Task: estimate the GGA-PBE result for δ-ZrH₂ [Fm3̄m, #225].
Answer: volume 9.3 Å³/atom
As measured, ZrH2 (I4/mmm) has a volume of 9.09 Å³/atom (diffraction).